At the rSCAN level, Ir2Si (No. 194) (20 GPa) shows a near-Fermi-level density of states (DOS, window half-width ≈ 0.2 eV) of 0.429 states/eV per atom.
At the GGA-PBEsol level, akimotoite (magnesium metasilicate) (No. 148) shows a VRH shear modulus G of 124.1 GPa, a Young's modulus E in the Hill approximation of 308.3 GPa, a C11 of 434.3 GPa, a C12 of 145.9 GPa and a C13 of 77.58 GPa. When it is measured, the shear modulus is 131 GPa (single crystal, Brillouin spectroscopy), the C11 is 472 GPa (ilmenite, single crystal), the C12 is 153 GPa (single crystal, Brillouin spectroscopy at room conditions) and the C13 is 70 GPa (ilmenite structure, 298 K). When MgSiO3 (phase not stated) is measured, the Young's modulus is 90 GPa (ceramic).
At the MACE-MPA-0 (machine-learned potential) level, Al4As5Ga4N3 (No. 6) shows a VRH shear modulus G of 30.62 GPa and a Young's modulus E in the Hill approximation of 80.53 GPa.
At the GGA-PBEsol level, AlBN2 (No. 115) (biaxially strained by -1.5% in the (001) plane, cell otherwise fixed) shows an average nearest-neighbor distance ⟨d_NN⟩ of 1.675 Å, a min. B–1NN distance of 1.623 Å and a maximum first-shell bond length around boron of 1.623 Å.
According to r²SCAN, SnGe (Pmna) (+1% biaxial strain in the (001) plane, other dimensions held) has an average nearest-neighbor distance ⟨d_NN⟩ of 2.585 Å, a min. Sn–1NN distance of 2.670 Å and a maximum first-shell bond length around tin of 2.842 Å.
At the GGA-PBEsol level, BaCaTi2O6 (P4/mmm) (+1.5% biaxial strain in the (001) plane) shows a mean atomic volume of 12.3 Å3/atom.
According to GGA-PBEsol, CN2Nb2Ti (No. 44) (ε_[001] = +2.25%, uniaxial) has a mean atomic volume of 10.4 Å3/atom.
At the r²SCAN level, gallium arsenide (GaAs) (No. 194) shows a bulk modulus B_0 of 79 GPa. Experiment gives GaAs (cubic, F-43m) a bulk modulus of 75 GPa.
At the r²SCAN level, Mn2SSe (No. 166) (under biaxial strain of +1.5% in the (0001) plane) shows a calculated band gap of 1.67 eV.
According to MACE-MPA-0 (machine-learned potential), Ag3Au3Sn2 (No. 38) (biaxially strained by -3.6% in the (001) plane, cell otherwise fixed) has a strain-induced change in total energy of 28.36 meV per atom and an average in-plane stress (tensile positive) of -7.315 GPa.
At the GGA-PBEsol level, AlTe4V (No. 82) shows a lowest optical-branch frequency at the BZ center (negative for an imaginary mode) of 39.81 1/cm.
According to GGA-PBE, Nb2Ru9Ta (No. 123) (ε_[110] = -0.8%, uniaxial) has a near-Fermi-level density of states (DOS, window half-width ≈ 0.4 eV) of 1.118 states/eV per atom, a strain-induced change in total energy of 1.087 meV per atom and a σ (uniaxial, tension positive) of -2.988 GPa.
At the GGA-PBE level, GePd6Si2 (No. 174) shows a near-Fermi-level density of states (DOS, window half-width ≈ 0.4 eV) of 0.210 states/eV per atom.
According to r²SCAN, CNNbTa (No. 160) has a near-Fermi-level density of states (DOS, window half-width ≈ 0.2 eV) of 0.271 states/eV per atom and a mean Fermi speed of 8.105 10⁵ m/s.
According to GGA-PBEsol, silica (SiO2) (No. 46) (biaxially strained by +1.5% in the (001) plane, cell otherwise fixed) has an average nearest-neighbor distance ⟨d_NN⟩ of 1.630 Å, a min. Si–1NN distance of 1.626 Å and a maximum first-shell bond length around silicon of 1.640 Å.
At the rSCAN level, In2Al3PSb4 (R3m) (remark: doubtful) shows a near-Fermi-level density of states (DOS, window half-width ≈ 0.2 eV) of 0.019 states/eV per atom.
According to GGA-PBE, nickel chromate (NiCrO4) (No. 63) (ε_[100] = +0.5%, uniaxial) has a magnetization M of 0.33 μ_B/atom.
According to r²SCAN, CdZn5O6 (R3) (remark: doubtful: it includes the strain energy of another functional's geometry) has an E_f of -1.57 eV/atom.
According to r²SCAN, La2Ag5Al (R-3m) has a near-Fermi-level density of states (DOS, window half-width ≈ 0.2 eV) of 0.511 states/eV per atom.
At the rev-vdW-DF2 level, S2Se2SnV (No. 156) shows a magnetization M of 0.17 μ_B/atom.
At the DFT-LDA level, AlGaInP3 (No. 20) shows a directional harmonic mean hole mass ⟨1/m_h*⟩⁻¹ of 0.228 m₀.
At the r²SCAN level, fcc magnesium shows a mean atomic volume of 22.6 Å3/atom. Experimentally, Mg (P63/mmc) has a volume of 23.24 Å³/atom (diffraction).
At the r²SCAN level, CoMnSeTe (No. 156) shows a magnetization M of 1.48 μ_B/atom.
At the rigid-ion Morse (force field) level, zirconium titanate (ZrTiO4) (No. 65) (under biaxial strain of -1% in the (001) plane) shows a mean atomic volume of 11.5 Å3/atom.